Simulation summary

| formula | space group | case | functional | computed smallest direct gap [eV] | expt. |
|---|---|---|---|---|---|
| c-BAs | - | sheared by +3.6% between the [110] and [001] axes | GLLB-SC | 3.313 | unstrained BAs (zinc blende, F-43m): smallest direct gap = 4.12 eV (300 K, spectroscopic ellipsometry) |
| LiCuP2 | C2/m | - | sX-LDA | 1.816 | - |
| CaF2 | P42/mnm | - | DFT (PBEsol) | 6.793 | CaF2 (Fm-3m): smallest direct gap = 12.1 eV (far-UV reflectance) |
| Sr2MgI6 | C2/m | - | DSH | 5.309 | - |